Simulation summary

Crystal	Space group	lab value	Functional	Result
CoCs3Cl5	I4/mcm	-	r²SCAN+rVV10	formation energy from the elements -1.97 eV/atom
FeSnF8	C2/m	-	r²SCAN+U	net magnetic moment μ 0.00 μB/atom
KN2(NH2)	Cmme	-	DFT-r2SCAN	theoretical density 1.29 g/cm³; energy above the lowest-energy combination of other phases 31 meV/atom; atomization energy per atom 3.57 eV/atom
BaGe6	Cmcm	volume 22.73 Å³/atom (293 K, diffraction)	DFT-r2SCAN	atomic volume 23.1 Å³ per atom
Y4CF6	P42/nmc	-	DFT-r2SCAN	formation energy from the elements -3.28 eV/atom
CuLaSbF	P4/nmm	-	DFT-r2SCAN	net magnetic moment μ 0.00 μB/atom
CsTl2TaTe4	I-42m	-	r²SCAN+rVV10	atomic volume 39.0 Å³ per atom
Ra2AuAs	Fm-3m	-	DFT-r2SCAN	net magnetic moment μ 0.00 μB/atom